Calculations on CdIn2GeO6 (R3, rhombohedral) with r²SCAN (remark: without LO-TO splitting) yield a highest optical phonon frequency at Γ of 650 cm^-1. Calculations on H6O2ICl (R3m) (-3% biaxial strain in the (0001) plane) with PET-MAD-S 1.6+D3(BJ) (machine-learned potential) (remark: without LO-TO splitting) yield a highest optical phonon frequency at Γ of 3010 cm^-1. Calculations on Li2O (Fm-3m) (+6.75% shear strain between [001] and [110]) with GGA-PBEsol (remark: without LO-TO splitting) yield a highest optical phonon frequency at Γ of 546 cm^-1. As measured, unstrained Li2O (antifluorite, Fm-3m) has a highest zone-centre phonon of 520 cm⁻¹ (powder, Raman spectroscopy). With r²SCAN, we obtain for CdSnS2 (C2/m, monoclinic) (+2.4% equibiaxial strain in (001)) (remark: without LO-TO splitting) a highest optical phonon frequency at Γ of 244 cm^-1. Calculations on NaScGeO4 (I-4, tetragonal) with r²SCAN (remark: without LO-TO splitting) yield a highest optical phonon frequency at Γ of 832 cm^-1. Calculations on SrCaLi2P2 (P-3m1, trigonal) with GGA-PBEsol (remark: without LO-TO splitting) yield a highest optical phonon frequency at Γ of 442 cm^-1. With GGA-PBEsol, we obtain for V3Ni2 (I4/mmm, tetragonal) (uniaxially strained by +2% along [001], zero transverse strain) (remark: without LO-TO splitting) a highest optical phonon frequency at Γ of 292 cm^-1. Calculations on Mo2IrNi (Pmm2, orthorhombic) with GGA-PBEsol (remark: without LO-TO splitting) yield a highest optical phonon frequency at Γ of 237 cm^-1.